First-principles data

CdZn2MgO4 in Pm, no. 6 was studied in r²SCAN, where its hole mass (harmonic mean over directions) equals 0.717 m_e and its energy of mixing from MgZn3O4 and MgCd3O4 in the Pm structure equals 21.51 meV/atom.
Within GGA-PBE, a C40 niobium disilicide(0001) slab (d_slab = 4.4 Å) is found to have a work function of 4.13 eV. Experimentally, NbSi2 (P6222) has a work function of 4.2 eV.
Within HSE06@PBE, the point defect C_N (next to 1 Ge and 2 Si) in ordered Ge0.5Si2.5N4 in I-4, no. 82 (1 out of 16) is found to have a calculated gap between filled and empty levels of 2.274 eV, a net spin moment of the cell of 1 μB and a largest spin moment on one atom of 0.229 μB.
a gallium(III) phosphide(110) slab (d_slab = 9.6 Å) was studied in HSE06@PBE, where its calculated band gap equals 1.58 eV. As measured, bulk GaP (sphalerite, F-43m) has a band gap of 2.24 eV (298 K).
InPS4 in I-4, no. 82 was studied in HSE06@PBE, where its calculated widest gap near the Fermi level equals 3.353 eV and its calculated gap between filled and empty levels equals 3.353 eV. As measured, it has a band gap of 3.44 eV.
GeSiC in Imm2 was studied in GGA-PBEsol, where its formation energy equals 0.41 eV/atom.
The point defect Zn_Ga (site 2 of 2) in ordered Ga0.4Al0.6As in Cm, no. 8 (1 out of 6) was studied in PET-OMAD-S (machine-learned potential), where its substitution energy equals 0.66 eV.
Within PBE+D3(BJ), a CuPt-ordered Ga0.5Al0.5As(11-20) slab in R3m, no. 160 (d_slab = 6.1 Å) is found to have an ionization potential of 5.17 eV.